Task: estimate the DFT-PBE result for iron chromite (Fd-3m, #227) (remark: doubtful).
Answer: electronic density of states near the Fermi level (within about 0.4 eV) 0.422 states/eV per atom and spin polarization near E_F 94.51 %

Task: estimate the DFT-PBEsol result for ordered Sc0.5In0.5N (11-20) (R-3m, #166) (8.1 Å film).
Answer: E_surf 2.24 J m-2

Task: estimate the PBEsol+D3 result for silver carbonate (P6_3/mmc, #194).
Answer: volume per atom 13.2 A^3/atom
When Ag2CO3 (P21/m) is measured, the volume is 12.57 Å³/atom (diffraction).

Task: estimate the DFT-PBEsol result for the (11-20) surface of YAlN2 (P3m1) (5.2 Å film).
Answer: E_surf 1.20 J m-2